First-principles data

With DFT (r2SCAN), we obtain for the (10-14) surface of LiNbO3-type MgSnO₃ (remark: may be polar) a surface energy of 1.98 J/m².

With DFT-PBEsol, we obtain for GaTi₃N₂ (#194) a density of 5.78 g/cm³, an energy above competing phases of 20 meV/atom and a states at Fermi level of 0.54 per eV per atom.

With DFT (r2SCAN), we obtain for C14 YMg₂ (#194) a shear modulus of 27 GPa and a Young's modulus of 67 GPa.

Calculations on Ca3CdSe4 (P-43m) with hybrid DFT (HSE06) yield a calculated least direct gap of 3.18 eV.

Calculations on Dy₃Hg₅Tl (#193) with DFT (r2SCAN) yield a density of 12.97 g/cm³, an energy above competing phases of 12 meV/atom and a states at Fermi level of 0.48 per eV per atom.

Calculations on YPaO4 (I41/amd) with DFT (r2SCAN) yield an elongation of the equilibrium shape of 1, a flatness of the equilibrium shape of 1, a share of the equilibrium shape on its main form of face of 100 %, a mean surface energy of the equilibrium shape of 0.95 J/m², a formation energy of a 5 nm particle of -3.911 eV per atom and a sphericity of the equilibrium shape of 0.85.

Calculations on Ca₇Nb₈VF₄₈ (#2) with DFT (r2SCAN) yield a density of 3.01 g/cm³, an energy above competing phases of 29 meV/atom and a cohesive energy of 5.33 eV/atom.

Calculations on the (0 1 0) surface of Ta₂Si (#70) with DFT (r2SCAN) yield a surface energy of 2.61 J/m².

With hybrid DFT (HSE06), we obtain for Cu2MgSnS4 (I-42m) a calculated least direct gap of 1.58 eV, a calculated band gap with spin-orbit coupling of 1.57 eV, a density of 3.95 g/cm³ and an energy above competing phases of -10 meV/atom. As measured, it has a band gap of 1.6 eV.

With r2SCAN+U, with faces that a learned potential relaxed and DFT didn't, we obtain for monoclinic CuMnO₂ a formation energy of a 5 nm particle, from slabs that a learned potential relaxed and DFT didn't of -1.418 eV per atom.

Calculations on CaV₂O₆ (#12) with DFT (r2SCAN) yield a bulk modulus of 62 GPa. Measurements on CaV2O6 (C2/m) find a bulk modulus of 49.1 GPa (powder, high-pressure synchrotron X-ray diffraction).

Calculations on the (10-10) surface of La₃MgAlS₇ (#173) with DFT (r2SCAN) yield a surface energy of 0.82 J/m².

With DFT (r2SCAN), we obtain for YZn₁₁ (#141) a density of 7.36 g/cm³, an energy above competing phases of -2 meV/atom, a cohesive energy of 1.92 eV/atom and a states at Fermi level of 0.21 per eV per atom.

With DFT (r2SCAN), we obtain for SrSm₂FeS₅ (#140) (remark: 4f moments left out; the magnetic order is undecided) a magnetic moment of 0.44 μB per atom.

With DFT (r2SCAN), we obtain for Pd₂Cu (#139) a formation energy of -0.08 eV per atom.

With RPBE, we obtain for the (1 1 0) surface of Cu₂ZrSn (#225) an adsorption energy of O by RPBE of -1.49 eV, an adsorption energy of CO by RPBE of -1.56 eV and an adsorption energy of O less that of CO by RPBE of 0.07 eV.